When Ca10V6O25 (space group P-6) is calculated with r2SCAN, the formation energy is -3.1 eV/atom. When ZrBr (space group R-3m) is calculated with r²SCAN+rVV10, the formation energy is -1.2 eV/atom. When YCrS3 (space group Pnma) is calculated with r2SCAN, the formation energy is -1.7 eV/atom. We ran r2SCAN on CaSiN2 (space group Cc) and found that its formation energy is -1.4 eV/atom. We ran r2SCAN on Ca3Au3SnP2 (space group P-62m) and found that its formation energy is -0.9 eV/atom. When RbLa2CuTeSe3 (space group Cmcm) is calculated with r2SCAN, the formation energy is -1.7 eV/atom. We ran r²SCAN+rVV10 on Ag2AsOF5 (space group Imm2) and found that its formation energy is -1.6 eV/atom. When Li4AuN (space group R-3m) is calculated with r²SCAN+rVV10, the formation energy is -0.4 eV/atom. When Li4WO5 (space group P-1) is calculated with r2SCAN, the formation energy is -2.4 eV/atom. When Hg2HfCl6 (space group P-1) is calculated with rev-vdW-DF2, the formation energy is -1.4 eV/atom. When CuPtAsS2 (space group Cmc21) is calculated with r2SCAN, the formation energy is -0.5 eV/atom. Measurements on BaSi (Cmcm) find a formation enthalpy of -100.2 kJ/mol (powder, Knudsen effusion vapour pressures). We ran r2SCAN on BaSi (space group Cmcm) and found that its formation energy is -0.5 eV/atom. When K2CaSiO4 (space group I-4) is calculated with r2SCAN, the formation energy is -2.7 eV/atom. We ran r2SCAN on Pb5PtS4 (space group R-3m) (no spin) and found that its formation energy is -0.5 eV/atom. We ran r2SCAN on KTeO2F (space group P21/m) and found that its formation energy is -1.7 eV/atom. When Li4LaAsI4 (space group I4/mmm) is calculated with r²SCAN+rVV10, the formation energy is -1.3 eV/atom.